DFT results

Ga<sub>2</sub>Al<sub>2</sub>NSb<sub>3</sub> (P3m1, #156) / PET-OMat-S (machine-learned potential) (remark: without LO-TO splitting) / highest phonon wavenumber at q = 0 (without LO–TO splitting): 550 cm⁻¹
Hf<sub>2</sub>CoGe (P2<sub>1</sub>/m, #11) / HISS / near-Fermi-level density of states (DOS, window half-width ≈ 0.2 eV): 0.541 states/eV per atom
La<sub>2</sub>FeIr<sub>4</sub>Pb<sub>3</sub> (P-4m2, #115) / HSE06 / net magnetic moment μ: 0.3 μB per atom
LiMgPtBi (F-43m, #216), lattice fixed to that of LiMgPtSb / WC / near-Fermi-level density of states (DOS, window half-width ≈ 0.2 eV): 0.177 states/eV per atom / average Fermi velocity: 6.548 10⁵ m/s
TaMo<sub>3</sub>Se<sub>8</sub> (Imm2, #44) / r2SCAN+rVV10 / a-axis lattice constant: 3.350 angstrom / unit-cell edge length b: 25.94 angstrom / length of lattice vector c: 5.810 angstrom / density: 7.238 g/cm³ / mean distance to the closest neighbouring atom: 2.542 angstrom
Cd<sub>3</sub>In (Pm-3m, #221) / WC (remark: without LO-TO splitting) / highest phonon wavenumber at q = 0 (without LO–TO splitting): 130 cm⁻¹
NaCrF<sub>6</sub> (Fm-3m, #225) / PBEsol / spin polarization near the Fermi level: 100 % / maximum local spin moment: 0.972 Bohr magnetons
SrCo<sub>2</sub>Ga<sub>5</sub> (Immm, #71) / HSE06 / Debye temperature (elastic): 322.1 K
MgSiO3 post-perovskite (Cmcm) / SevenNet-0 (machine-learned potential) / shear modulus (VRH average): 90.09 GPa / VRH-averaged elastic modulus E: 216.6 GPa / Poisson's ratio from the Hill-averaged bulk and shear moduli: 0.202 / polycrystalline longitudinal elastic wave velocity v<sub>l</sub>: 7.785 km s⁻¹ / polycrystalline shear wave velocity: 4.758 km s⁻¹ / Debye temperature (elastic): 770.2 K [lab value: MgSiO3 (Pbca): Poisson's ratio 0.215 (295 K, Voigt-Reuss-Hill average of measured elastic constants), Debye temperature 732 K (single crystal, from elastic constants, mean sound speed from measured single-crystal elastic constants); MgSiO3 (bridgmanite, Pnma): shear modulus 184.2 GPa; MgSiO3 (perovskite, Pnma): longitudinal speed of sound 10.94 km/s (298 K, isotropic average), transverse speed of sound 6.69 km/s (298 K, isotropic average); MgSiO3 (phase not stated): Young's modulus 90 GPa (ceramic)]
Ga<sub>8</sub>As<sub>7</sub>Sb (R3, #146) / MACE-MPA-0+D3(BJ) (machine-learned potential) / formation energy per atom: -0.2 eV per atom
C10H12Br2CuN4O2 (P-1), at 2 GPa / rVV10 / maximum local spin moment: 0.482 Bohr magnetons
C10H6Cl6N2O2 (P-1) / DD-PBE0 / calculated lowest direct bandgap: 5.062 eV
RuBi<sub>2</sub>O<sub>6</sub> (C2/m, #12), under biaxial strain of -0.8% in the (100) plane / r2SCAN / near-Fermi-level density of states (DOS, window half-width ≈ 0.4 eV): 0.296 states/eV per atom / ΔE vs. the undeformed cell: 1.432 meV atom⁻¹ / mean biaxial stress (tension positive): -2.003 GPa
Mg<sub>5</sub>Pd<sub>4</sub>Fe (P4/mmm, #123) / HSE06 (remark: doubtful: it includes the strain energy of another functional's geometry) / formation energy per atom: -0.6 eV per atom
NpNi2Si2 (I4/mmm) / SevenNet-0 (machine-learned potential) / cell volume per atom: 15 Å³/atom
Sr<sub>2</sub>CrNbO<sub>6</sub> (Fm-3m, #225), ferromagnetic configuration / r2SCAN / cell volume per atom: 12 Å³/atom
C<sub>4</sub>Cl<sub>6</sub> (C2/m, #12) / HSE06+D3(BJ) / formation energy per atom: 0.1 eV per atom
C<sub>9</sub>H<sub>4</sub>BrN<sub>3</sub>S<sub>2</sub> (P2<sub>1</sub>/c, #14) / PBEsol0 / calculated lowest direct bandgap: 3.301 eV
Cs<sub>2</sub>Cu<sub>2</sub>CrTe<sub>4</sub> (C2/m, #12) / PET-OMat-S (machine-learned potential) / formation energy per atom: -0.5 eV per atom
Sb4Se3 (R-3m) / rev-vdW-DF2 / formation energy per atom: -0.2 eV per atom
Ca<sub>2</sub>CdO<sub>3</sub> (C2/m, #12) / LDA (remark: doubtful: it includes the strain energy of another functional's geometry) / formation energy per atom: -2.6 eV per atom
RuCoPbO<sub>6</sub> (P-31c, #163) / HSE06 / calculated VBM–CBM gap: 0.0 eV
Li<sub>2</sub>HgSnS<sub>2</sub>Te<sub>2</sub> (Fmm2, #42) / r2SCAN / density: 4.920 g/cm³ / mean distance to the closest neighbouring atom: 2.543 angstrom / a-axis lattice constant: 8.371 angstrom / unit-cell edge length b: 8.816 angstrom / avg. NN distance at the Li site (4 neighbors): 2.596 angstrom
pyrite-type platinum pernitride, +1.6% biaxial strain in (001), no Poisson relaxation / WC / electron effective mass m*: 0.62 m_e
MgNb<sub>2</sub>C (R3m, #160) / SevenNet-0 (machine-learned potential) / minimum optical phonon frequency ω<sub>min</sub> at the Γ point (imaginary modes negative): 99.96 cm⁻¹
CuNiSnSe<sub>4</sub> (Imma, #74) / LDA / near-Fermi-level density of states (DOS, window half-width ≈ 0.4 eV): 0.425 states/eV per atom
chalcopyrite copper aluminum ditelluride, [001] axis strained uniaxially by -1.5% / GLLB-SC / electron effective mass m*: 0.13 m_e
Ta<sub>2</sub>Nb<sub>3</sub>Te<sub>4</sub> (Cm, #8) / r2SCAN (remark: doubtful: it relaxed to a cell whose proportions differ from the given one's by over 8%) / near-Fermi-level density of states (DOS, window half-width ≈ 0.2 eV): 0.332 states/eV per atom
Ta<sub>2</sub>Sb<sub>2</sub>SO (P-1, #2) / WC / near-Fermi-level density of states (DOS, window half-width ≈ 0.4 eV): 0.462 states/eV per atom
TiPt<sub>2</sub>S<sub>6</sub> (R-3, #148), pressurized to 6 GPa / B3PW91 / calculated VBM–CBM gap: 1.2 eV
C<sub>14</sub>H<sub>24</sub>Si<sub>2</sub> (C2/m, #12) / DSH / calculated VBM–CBM gap: 7.7 eV
AgCu<sub>4</sub>PdSn<sub>2</sub> (Pmm2, #25) / PET-OMat-S (machine-learned potential) / formation energy per atom: -0.1 eV per atom